Simulation summary

Task: estimate the BEEF-vdW result for trigonal Al2B (aluminum boride) (No. 164).
Answer: calculated band-gap energy 0.00 eV

Q: What does LDA give for tetragonal ordered MgS0.6Te0.4 (No. 119)?
A: The calculated band-gap energy is 1.83 eV.

Task: estimate the r²SCAN result for TaNSe (C2/m).
Answer: calculated band-gap energy 0.60 eV

Q: What does TASK give for monoclinic KCuH2 (potassium copper hydride) (No. 12) (under uniaxial strain of +3% in the [001] direction)?
A: The calculated band-gap energy is 2.42 eV.

When unstrained TaN (ε, hexagonal B35) is measured, the band gap is 0 eV (a metal, no gap).
Q: What does HSE06 give for theta-TaN (P-6m2) (-1.5% biaxial strain in the (10-10) plane) (remark: doubtful)?
A: The calculated band-gap energy is 0.23 eV.

In the lab, unstrained Mg0.25Zn0.75Te (alloy, F-43m) shows a band gap of 2.4 eV (UV-vis-NIR transmittance).
Task: estimate the GGA-PBEsol result for cubic ordered Mg0.25Zn0.75Te (No. 215) (+3% biaxial (110) strain at constant perpendicular cell length).
Answer: calculated band-gap energy 0.99 eV

Task: estimate the vdW-DF3-opt1 result for orthorhombic CsLiCu2Br4 (cesium lithium copper bromide) (No. 23) (under uniaxial strain of -1% in the [100] direction).
Answer: calculated band-gap energy 2.21 eV

Task: estimate the r2SCAN+SOC result for orthorhombic ordered Sr2Zn0.5Cd0.5 (No. 65).
Answer: calculated band-gap energy 0.00 eV

Q: What does HSE06 give for tetragonal CaRhNiGe2 (calcium rhodium nickel germanide) (No. 119)?
A: The calculated band-gap energy is 0.00 eV.

Q: What does PBE0 give for trigonal Al1 As1 In1 P1 (No. 156) (sheared by +4.5% between the [1-100] and [0001] axes)?
A: The calculated band-gap energy is 2.32 eV.

Q: What does GW (G₀W₀@r2SCAN) give for triclinic CaBr3 (calcium bromide) (No. 2) (with the lattice vectors of SrBr3)?
A: The calculated band-gap energy is 3.89 eV.

Q: What does PBE0 give for cubic ordered In0.75Al0.25N (No. 215) (+2% biaxial (001) strain at constant perpendicular cell length)?
A: The calculated band-gap energy is 1.96 eV.

Task: estimate the GW (G₀W₀@r2SCAN) result for Cu3In3SiSe8 (P-4) (on the lattice of Cu3Ga3SiSe8).
Answer: calculated band-gap energy 1.24 eV

Task: estimate the r²SCAN result for orthorhombic MoAu5 intermetallic (No. 65) (remark: not the ground state).
Answer: calculated band-gap energy 0.00 eV

Task: estimate the sX-LDA result for rhombohedral Al1 As1 P1 Y1 (No. 160).
Answer: calculated band-gap energy 1.48 eV

Q: What does HSE12s+SOC give for cubic perovskite BaMoO3 (Pm-3m) (-2% uniaxial strain along [111])?
A: The calculated band-gap energy is 0.00 eV.

Q: What does LDA give for MgSiPBi (I212121)?
A: The calculated band-gap energy is 0.24 eV.

Q: What does HSE06 give for V4AuC2S (P-6m2)?
A: The calculated band-gap energy is 0.00 eV.

Q: What does B1WC give for MgCu2GeTe4 (I-42m) (+4.5% biaxial strain in the (001) plane)?
A: The calculated band-gap energy is 0.72 eV.

Measurements on SiSe2 (phase not stated) find a band gap of 2.4 eV.
Q: What does optB88-vdW give for SiSe2 (P-3m1)?
A: The calculated band-gap energy is 0.43 eV.

Q: What does HSE06 give for In2GaN3 (Imm2)?
A: The calculated band-gap energy is 1.05 eV.

Task: estimate the HSE06 result for orthorhombic ZrTiNb2N4 (zirconium titanium niobium nitride) (No. 47).
Answer: calculated band-gap energy 0.00 eV

When Zr2Ni (I4/mcm) is measured, the band gap is 0 eV (a metal, no gap).
Task: estimate the vdW-DF-cx result for C16 Zr2Ni.
Answer: calculated band-gap energy 0.00 eV

Q: What does r2SCANh give for Ba3As2P4N8O6 (P-1) (-1.2% uniaxial strain along [001])?
A: The calculated band-gap energy is 5.25 eV.

Q: What does GW (G₀W₀@HSE06) give for rhombohedral SrBi2O4 (strontium bismuth oxide) (No. 166) (under uniaxial strain of +3% in the [11-20] direction)?
A: The calculated band-gap energy is 3.44 eV.

As measured, unstrained CaF2 (fluorite, Fm-3m) has a band gap of 12.2 eV (low temperature).
Q: What does HSE06 give for CaF2 (Fm-3m) (+1.5% uniaxial strain along [110], other dimensions held)?
A: The calculated band-gap energy is 9.32 eV.

Task: estimate the HSE06 result for orthorhombic B1 Ga1 In2 P2 Sb2 (No. 25).
Answer: calculated band-gap energy 0.00 eV

Task: estimate the r2SCAN+D4 result for orthorhombic As2 Bi1 Mg4 O12 Sb1 (No. 38).
Answer: calculated band-gap energy 3.75 eV

Q: What does B3LYP+SOC give for Cd4N2BrI (R-3m) (on the lattice of Ca4N2BrI) (remark: doubtful: the k-points may have missed a band edge, or a crossing of bands)?
A: The calculated band-gap energy is 0.35 eV.

Q: What does HSEsol give for orthorhombic Ag1 Ba1 S2 Se1 Y1 (No. 63)?
A: The calculated band-gap energy is 2.27 eV.

Q: What does HSE06 give for monoclinic Cd2 Mg1 O1 S3 Zn1 (No. 6)?
A: The calculated band-gap energy is 1.60 eV.

As measured, Sc0.2Al0.8N (alloy, P63mc) has a band gap of 5.0 eV (film, absorption edge from spectroscopic ellipsometry).
Task: estimate the HSE06 result for tetragonal ordered Sc0.2Al0.8N (No. 119) (-2.25% axial strain along [100] at fixed cross-section).
Answer: calculated band-gap energy 3.73 eV